How well do first-principles methods describe TiCl3 (C2/m)?

Volume
- calculated, r²SCAN+rVV10: 23.17 Å³/atom
- calculated, r²SCAN+U+rVV10: 24.21 Å³/atom
- calculated, DFT (PBE): 27.65 Å³/atom
- lab: 23.39 Å³/atom (diffraction)